Calculated properties

| compound | space group | system | experiment | theory | remark | result |
|---|---|---|---|---|---|---|
| Sn2Ge2SeTe3 | R3m | Li substituting for Ge (next to 3 Se and 3 Te), 1 in 8 | - | PBEsol | - | cell parameter a 4.214 angstrom; c lattice constant 42.27 angstrom; avg. dopant–NN distance (6 neighbors) 2.904 angstrom; volume change per atom -1.580 % |
| SnZr4 | No. 74 | - | - | r2SCAN | - | cell parameter a 4.936 angstrom; length of lattice vector b 6.090 angstrom; c lattice constant 14.85 angstrom |
| NaCl-type manganese mononitride | - | silver on the manganese site, 1 in 16 | - | r2SCAN | not the ground state | cell parameter a 4.234 angstrom; avg. dopant–NN distance (6 neighbors) 2.298 angstrom; volume change per atom 2.855 % |
| GaMgPt6 | No. 123 | zinc on the platinum site (next to 4 Mg and 8 Pt), 1 in 24 | - | r2SCAN | - | cell parameter a 3.933 angstrom; c lattice constant 7.766 angstrom; avg. dopant–NN distance (12 neighbors) 2.771 angstrom; volume change per atom -0.153 % |
| BaMg9Al3 | C2/m | Zn substituting for Mg (10-fold site), 1 in 36 | - | r2SCAN | - | cell parameter a 5.786 angstrom; length of lattice vector b 14.35 angstrom; c lattice constant 7.722 angstrom; avg. dopant–NN distance (10 neighbors) 2.957 angstrom; volume change per atom -1.097 % |
| MoNTa | No. 129 | manganese on the tantalum site, 1 in 8 | - | r2SCAN | - | cell parameter a 3.083 angstrom; c lattice constant 7.774 angstrom; avg. dopant–NN distance (5 neighbors) 2.300 angstrom; volume change per atom -0.124 % |
| ordered ZrIn0.5Al0.5 | No. 139 | cadmium on the aluminum site, 1 in 8 | - | r2SCAN | - | cell parameter a 4.368 angstrom; c lattice constant 8.696 angstrom; avg. dopant–NN distance (12 neighbors) 3.109 angstrom; volume change per atom 0.628 % |
| Cu3Al4 | R-3m | - | - | r2SCAN | - | cell parameter a 2.784 angstrom; c lattice constant 42.98 angstrom; ρ 5.157 g/cc; mean nearest-neighbor separation 2.565 angstrom; shortest nearest-neighbor distance 2.552 angstrom |
| Nb5Te4 | No. 87 | - | a = 10.231, c = 3.719 Å (diffraction) | r2SCAN | - | cell parameter a 10.36 angstrom; c lattice constant 3.736 angstrom |
| Pt6SbZn | No. 123 | palladium on the platinum site (next to 8 Pt, 2 Sb and 2 Zn), 1 in 24 | - | r2SCAN | - | cell parameter a 3.964 angstrom; c lattice constant 7.956 angstrom; avg. dopant–NN distance (12 neighbors) 2.803 angstrom; volume change per atom -0.092 % |
| Nb3O10Sr4 | No. 139 | - | - | r2SCAN | - | cell parameter a 4.038 angstrom; c lattice constant 28.68 angstrom |
| Ni3V2 | No. 63 | - | - | r2SCAN | - | cell parameter a 12.73 angstrom; length of lattice vector b 4.384 angstrom; c lattice constant 4.117 angstrom; ρ 8.032 g/cc; mean nearest-neighbor separation 2.445 angstrom; shortest nearest-neighbor distance 2.436 angstrom |
| BiCs2LaSe4 | No. 10 | - | - | r2SCAN | - | cell parameter a 7.646 angstrom; length of lattice vector b 4.420 angstrom; c lattice constant 8.759 angstrom |
| Cs2KCrBr6 | Fm-3m | - | - | PBEsol | - | cell parameter a 11.11 angstrom |
| monoclinic lithium barium phosphate | - | arsenic on the phosphorus site, 1 in 6 | - | HSE06 | - | cell parameter a 5.171 angstrom; length of lattice vector b 8.907 angstrom; c lattice constant 8.719 angstrom; avg. dopant–NN distance (4 neighbors) 1.678 angstrom; volume change per atom 1.521 % |
| In3La9N2 | No. 164 | lead on the indium site (site 2 of 2), 1 in 6 | - | r2SCAN | - | cell parameter a 7.277 angstrom; c lattice constant 8.914 angstrom; avg. dopant–NN distance (12 neighbors) 3.646 angstrom; volume change per atom -0.113 % |
| AlBaPdSr | No. 160 | - | - | r2SCAN | - | cell parameter a 4.436 angstrom; c lattice constant 26.01 angstrom |
| BiIn2P | No. 122 | tin on the bismuth site, 1 in 8 | - | r2SCAN | - | cell parameter a 6.363 angstrom; c lattice constant 12.41 angstrom; avg. dopant–NN distance (4 neighbors) 2.815 angstrom; volume change per atom -0.415 % |
| delafossite CuO2Y | No. 166 | gold on the copper site, 1 in 7 | - | HSE06 | - | cell parameter a 3.529 angstrom; c lattice constant 17.22 angstrom; avg. dopant–NN distance (2 neighbors) 1.987 angstrom; volume change per atom 0.973 % |
| CuNiRhTa | No. 119 | - | - | r2SCAN | - | cell parameter a 3.815 angstrom; c lattice constant 7.286 angstrom |
| TiNb2Ge6 | C222 | - | - | r2SCAN | - | cell parameter a 4.948 angstrom; length of lattice vector b 8.595 angstrom; c lattice constant 6.779 angstrom; ρ 7.712 g/cc; mean nearest-neighbor separation 2.662 angstrom; shortest nearest-neighbor distance 2.652 angstrom |
| BiCu4Mg | No. 216 | cadmium on the bismuth site, 1 in 4 | - | r2SCAN | - | cell parameter a 7.098 angstrom; avg. dopant–NN distance (16 neighbors) 2.913 angstrom; volume change per atom -2.572 % |
| Al8CoHf2 | No. 123 | - | - | r2SCAN | - | cell parameter a 4.079 angstrom; c lattice constant 10.66 angstrom |
| C14 Fe2Hf | No. 194 | niobium on the hafnium site, 1 in 12 | - | PBEsol | - | cell parameter a 4.849 angstrom; c lattice constant 7.914 angstrom; avg. dopant–NN distance (16 neighbors) 2.859 angstrom; volume change per atom -0.604 % |